Computed values

We ran DFT (PBEsol) on VBi₂AsO₈ (I4̄) and found that its E_f is -1.72 eV atom⁻¹.

When In₂Au (Pnma) (-1% biaxial strain in the (001) plane) is calculated with OFR2, the D(E) averaged from about 0.4 eV below to about 0.4 eV above EF is 0.395 states/eV per atom.

We ran r²SCAN+D3(BJ) on NbMoN2 (P-6m2) and found that its volume is 10.4 Å³ per atom.

When Nb2NiAl3 (P63/mmc) is calculated with MACE-MPA-0 (machine-learned potential), the G_VRH is 96.84 GPa, the modulus of elasticity (Hill average) is 242.1 GPa, the elastic modulus C11 is 300.5 GPa, the elastic modulus C12 is 92.62 GPa, the elastic modulus C13 is 94.34 GPa and the elastic modulus C33 is 290.0 GPa.

When PoBiBr (P3m1) is calculated with PET-MAD-S 1.6+D3(BJ) (machine-learned potential) (remark: without LO-TO splitting), the highest-frequency Γ mode without LO–TO splitting is 142 cm^-1.

When GaRh₃C (Pm3̄m) is calculated with HSEsol+SOC, the computed energy band gap is 0.00 eV.

We ran r2SCAN meta-GGA on cubic antiperovskite Ca₃GeO (at 1 GPa) and found that its median optical transition energy E_med is 2.334 eV.

We ran r²SCAN-L on cubic PbCsBr₃ and found that its E_f is -1.55 eV atom⁻¹.

We ran r²SCAN+rVV10 on PbSnSeTe (P4/nmm) (+1.5% biaxial strain in the (001) plane) and found that its volume is 31.3 Å³ per atom.

When Au₂Ag₅ (I4/mmm) is calculated with r2SCAN meta-GGA, the volume is 17.4 Å³ per atom.

When SnMgP₂O₈ (C2/m) is calculated with r2SCAN meta-GGA, the a-axis lattice constant is 7.908 Å, the b-axis lattice constant is 5.261 Å, the c lattice constant is 6.539 Å, the crystallographic density Dx is 4.066 g/cm³, the average nearest-neighbour interatomic distance is 1.603 Å and the angle between the a and c axes of the conventional cell is 91.23 °.

When In₄NPAs₂ (P4̄m2) is calculated with BEEF-vdW, the bulk modulus K is 58 GPa.

We ran PBEsol+DMFT on Al₂MnFe₄ (R3̄m) (at 2 GPa) and found that its largest local d moment surviving at long times in the paramagnet is 1.720 Bohr magnetons and its maximum instantaneous local moment of a d shell is 2.491 Bohr magnetons.

When BiSbSe₂Te (P3m1) (on the lattice of InSbSe2Te) is calculated with HSE06+D3(BJ), the computed energy band gap is 0.47 eV. Experimentally, unstrained BiSbSe2Te (alloy, R-3m) has a band gap of 0.16 eV (300 K, onset of infrared transmittance).

When InPd₆Mg (P4/mmm) is calculated with HSE06 hybrid DFT, the ν_VRH is 0.424, the speed of sound (longitudinal, polycrystalline) is 4.077 km/s, the isotropic aggregate VS is 1.481 km/s and the θD from elastic constants is 200.1 K.

When SrBaO₄ (C2/m) (at 4 GPa) is calculated with HSE06 hybrid DFT, the computed lowest direct bandgap is 4.293 eV and the median optical transition energy E_med is 11.70 eV.

When Al₃Cu₃Ir₂ (P3m1) is calculated with AM05+SOC, the computed energy band gap is 0.00 eV.

When S (R3̄m) is calculated with SCAN+rVV10, the volume is 22.1 Å³ per atom. When S (Fddd) is measured, the volume is 25.78 Å³/atom (diffraction).

We ran DFT (PBEsol) on MnCrF₆ (R3̄) and found that its E_f is -2.47 eV atom⁻¹.

We ran PET-OMAD-S (machine-learned potential) on K₄Au₂PBi (Amm2) (-1% uniaxial strain along [100]) and found that its strain energy is 0.166 meV/atom and its uniaxial stress σ (positive in tension) is -0.137 GPa.

We ran r2SCAN meta-GGA on BiYTl₂S₄ (P2/m) (on the lattice of K2YBiS4) and found that its G_VRH is 26.72 GPa, its modulus of elasticity (Hill average) is 68.11 GPa, its ν_VRH is 0.274, its speed of sound (longitudinal, polycrystalline) is 3.631 km/s and its isotropic aggregate VS is 2.025 km/s.

We ran Stillinger-Weber (force field) on Cd6S2SeTe3 (P3m1) (+2% uniaxial strain along [0001]) and found that its volume is 29.9 Å³ per atom.

We ran DFT (PBEsol) on Cd₃Mn₂Zr (P4/mmm) and found that its crystallographic density Dx is 8.266 g/cm³, its average nearest-neighbour interatomic distance is 2.830 Å, its a-axis lattice constant is 3.165 Å, its c lattice constant is 10.80 Å and its average distance from the Cd site to its first coordination shell is 3.008 Å.

When B₂AsSb (R3m) is calculated with HSE06 hybrid DFT, the E_f is 0.16 eV atom⁻¹.